First-principles data

With DFT-PBEsol, we obtain for Ca5O4Se in C2/m (remark: doubtful) an electron effective mass m* of 0.53 mₑ.
Calculations on Al2NiRh in Fm-3m with GAM yield a volume of 13 Å3/atom.
With LDA+U, we obtain for HfMn2O9Sr3 in P-3m1 a magnetic moment per atom of 0.0 Bohr magnetons per atom.
Calculations on Al3Mo3NbTi in Pmm2 with DFT-r2SCAN yield a crystal density of 6.729 g/cm^3, a mean NN distance of 2.704 Å, a lattice parameter a of 3.381 Å, a b-axis lattice constant of 4.277 Å, a unit-cell parameter c of 8.696 Å and an average distance from the Mo site to its 14 nearest neighbors of 2.924 Å.
Calculations on MgHg3SSe3 in P3m1 with M06-SX yield a theoretical VBM–CBM gap of 0.8 eV.
With DFT-r2SCAN, we obtain for Al2As4NSb5 in Pm a formation enthalpy of 0.2 eV atom⁻¹.
With DFT-r2SCAN, we obtain for FeMn3Pt4 in P4/mmm (remark: not the ground state) a volume of 15 Å3/atom.
With PET-MAD-S 1.6 (machine-learned potential), we obtain for In4NPSb2 in P3m1 a bulk modulus of 57 GPa.
Calculations on Ba2MnO3 in P-3m1 (at 8 GPa) with optB86b-vdW yield a magnetic moment per atom of 0.8 Bohr magnetons per atom.
Calculations on GaIn3SSe3 in R3m (+2.4% shear strain between [11-20] and [0001]) with r2SCAN+D3(BJ) yield a directional harmonic mean hole mass ⟨1/mh*⟩⁻¹ of 0.266 mₑ, an energy difference ΔE with respect to the unstrained lattice of 0.443 meV atom⁻¹ and a shearing stress (τ) of 0.225 GPa.
Calculations on Cs2F6LiN in Fm-3m (at 6 GPa) with r2SCANh yield a theoretical VBM–CBM gap of 3.9 eV.
With DFT-r2SCAN, we obtain for Bi2Se3Sn3Te3 in C2/m (+2% biaxial strain in the (010) plane) a lattice parameter a of 14.12 Å, a b-axis lattice constant of 6.070 Å, a unit-cell parameter c of 8.809 Å, a crystal density of 6.505 g/cm^3, a mean NN distance of 2.989 Å and a min. Sn–1NN distance of 2.886 Å.
With DFT-PBEsol, we obtain for HfLa2Rh4Sn3 in P-4m2 a mean density of states in a window of roughly ±0.2 eV centred on EF of 0.619 states/eV per atom.
With AM05, we obtain for Fe3Pd in Pmmn a mean density of states in a window of roughly ±0.2 eV centred on EF of 1.127 states/eV per atom, a degree of spin polarisation around EF of -73.81 % and a highest spin moment of any atom of 2.821 μ_B.
Calculations on CdGeO6Te in P-31m with MS0 yield a mean density of states in a window of roughly ±0.4 eV centred on EF of 0.579 states/eV per atom.
Calculations on Co3Pt8 in C2/m with EAM (force field) yield a lowest zone-center optical phonon frequency (negative if imaginary) of 59.09 cm-1.
With DFT-HSE06, we obtain for BaPd2S4 in P21/m (-0.8% biaxial strain in the (001) plane) a theoretical direct gap Eg,dir of 1.868 eV.
With DFT-HSE06, we obtain for Ag3AsS4 in Pmn21 a distance from Ag to its farthest first-shell neighbor of 2.612 Å.
Calculations on Ba2NdO6Ru in Fm-3m with PBEsol+SOC (remark: doubtful: the run may have ended in a false, metastable or unconverged electronic or spin state) yield a magnetic moment per atom of 0.1 Bohr magnetons per atom.
Calculations on MnP-type AsMo (+6.75% shear strain between [001] and [010]) with DFT-r2SCAN yield a mean density of states in a window of roughly ±0.2 eV centred on EF of 0.541 states/eV per atom, an energy difference ΔE with respect to the unstrained lattice of 14.87 meV atom⁻¹ and a shearing stress (τ) of 4.256 GPa.
With PET-OMat-S (machine-learned potential), we obtain for Pd5Ni in C2/m a polycrystalline shear modulus in the Voigt-Reuss-Hill approximation of 43.51 GPa, an aggregate Young's modulus Y (VRH) of 119.7 GPa, a Poisson's ratio (Hill) of 0.376, a longitudinal wave velocity of the polycrystalline aggregate of 4.425 km s⁻¹, a polycrystalline shear wave velocity of 1.975 km s⁻¹ and a Debye temperature from elastic constants of 271.1 K.
With DFT (LDA), we obtain for AlBi2Sr in P4/mmm a mean density of states in a window of roughly ±0.2 eV centred on EF of 0.399 states/eV per atom and an average Fermi velocity of 8.484 10⁵ m/s.
With DFT-r2SCAN, we obtain for Ga2B3N5 in Cm (-0.75% biaxial strain in the (010) plane) a volume of 8 Å3/atom.
With WC, we obtain for L12 CoPt3 (+1% uniaxial strain along [001], other dimensions held) a mean density of states in a window of roughly ±0.2 eV centred on EF of 1.402 states/eV per atom, an average Fermi velocity of 3.274 10⁵ m/s, a degree of spin polarisation around EF of -40.00 %, a highest spin moment of any atom of 1.891 μ_B, a magneto-crystalline anisotropy energy per atom (positive values indicate an easy axis) of 0.037 meV atom⁻¹ and a volumetric magnetocrystalline anisotropy Kmc (positive for easy axis, negative for easy plane) of 0.423 MJ/m³. When Co0.25Pt0.75 (alloy, disordered fcc, Fm-3m) is measured, the magnetic anisotropy constant is 0.25 MJ/m³ (perpendicular anisotropy energy, (111)-textured 200 Å-class film grown at 200 °C on Pt underlayer). When unstrained CoPt3 (Pm-3m) is measured, the ordered moment is 1.64 μB (for Co, polarized neutron diffraction).
Calculations on Br6PtSr in R-3 with DFT-HSE06 yield a c33 of 38.55 GPa, a c44 of 11.87 GPa, a Poisson's ratio (Hill) of 0.306, a longitudinal wave velocity of the polycrystalline aggregate of 2.516 km s⁻¹, a polycrystalline shear wave velocity of 1.330 km s⁻¹ and a Debye temperature from elastic constants of 140.2 K.
Calculations on CHf2Se MAX phase (+2.4% biaxial strain in the (0001) plane, other dimensions held) with MGGAC yield a theoretical VBM–CBM gap of 0.0 eV.
Calculations on Hg2MgTe4Zn in R3m (R3m order with 30% unlike pairs) with DFT-PBEsol yield a formation enthalpy of -0.4 eV atom⁻¹.
Calculations on HfTaTi2O8 in C2/m with PBEsol+DMFT yield a highest long-lived on-site d-electron moment in the paramagnetic (PM) phase of 0.387 μ_B, a largest unscreened (instantaneous) d-shell local moment of 1.223 μ_B and a m*/m_band of 1.558.
Calculations on AgPdTi8Zn2 in I4/mmm (-1% uniaxial strain along [001]) with DFT-r2SCAN yield an average transverse strain of 0.422 %.
Calculations on MnSn in C2/m with AM05 (remark: doubtful: it includes the strain energy of another functional's geometry) yield a formation enthalpy of 0.1 eV atom⁻¹.
With SevenNet-l3i5+D3(BJ) (machine-learned potential), we obtain for O4TaTl in P2/c a bulk modulus of 144 GPa.
Calculations on KNbO3 in Pm-3m (-0.5% uniaxial strain along [001]) with DFT-PBEsol yield a volume of 13 Å3/atom. Experiment gives unstrained KNbO3 (P4mm) a volume of 12.98 Å³/atom (diffraction).